Mo2RuNi (space group I4/mmm) by DFT (LDA) -> density of states within about 0.2 eV of the Fermi level 0.556 states/eV per atom, mean Fermi velocity 6.070 10⁵ m/s
BaIrNiCu (space group R3m), (11-20) surface, 4.2 Å film by HISS -> theoretical band gap 0.00 eV
Ta3NbV2C6 (space group P4mm), Zr incorporated on the vanadium sublattice (site 1 of 2), 1 in 8 by r2SCAN-L (remark: doubtful: it includes the strain energy of another functional's geometry) -> substitution energy -1.02 eV
TiFe6Sn6 (space group P6/mmm), neutral Fe monovacancy, 39-atom cell, from the pure elements by DFT-PBEsol (remark: not the ground state) -> formation energy 0.46 eV
TbAl2 (terbium dialuminide) (space group Fd-3m) by MS0 -> density of states within about 0.4 eV of the Fermi level 0.803 states/eV per atom, spin polarisation near the Fermi level -47.57 %, largest spin moment on one atom 5.979 μB
Ta3Mn (110) (space group P4/mmm), 6.6 Å film by DFT-PBEsol -> density of states within about 0.2 eV of the Fermi level 1.288 states/eV per atom
Ti4Cr2C3N3 (space group P3m1), P incorporated on the C sublattice (site 3 of 3), 1 in 12 by DFT-PBEsol -> lattice constant a 3.002 Å, lattice constant c 14.46 Å, mean distance from the doped site to its 6 nearest neighbours 2.314 Å, change in volume per atom 1.586 %
ordered Rb0.5K2.5As (space group P3m1) by DFT-PBEsol -> volume 37.3 Å³ per atom
VIrAl2 (110) (space group Fm-3m), 6.4 Å film by PBEsol+DMFT -> theoretical band gap 0.00 eV
Mn2FeGa (space group P4/mmm), neutral Ga vacancy, 32-atom cell by PBEsol+DMFT -> largest lasting moment of a d shell in the paramagnet 2.545 μB, largest instantaneous moment of a d shell 3.011 μB
Ga4As3Sb (space group P1) by hybrid DFT (HSE06) -> theoretical widest gap near the Fermi level 0.525 eV, theoretical gap between filled and empty levels 0.525 eV [experiment: GaAs0.75Sb0.25 (alloy, F-43m): band gap 1.08 eV (film, 300 K, photoemission)]
Cd2SiGeP4 (space group I-4) by MS1 -> volume 22.0 Å³ per atom
PtCo3Al4 (space group Im-3m) by hybrid DFT (HSE06) -> density of states within about 0.4 eV of the Fermi level 0.229 states/eV per atom, spin polarisation near the Fermi level -1.24 %, largest spin moment on one atom 1.348 μB
TiRhCuSn (space group F-43m) by PET-OMat-S (machine-learned potential) (remark: without LO-TO splitting) -> highest zone-center phonon frequency 205 cm⁻¹
LiCuIn2Se4 (space group I-42m) by evGW@r2SCAN -> theoretical widest gap near the Fermi level 0.775 eV, theoretical gap between filled and empty levels 0.775 eV [experiment: LiCuIn2Se4 (alloy, I-42d): band gap 1.5 eV]
CaMg2Au2 (space group P4/mmm), neutral antisite Mg on the Au sublattice, 30-atom cell, from the pure elements by DFT-PBEsol -> formation energy 1.35 eV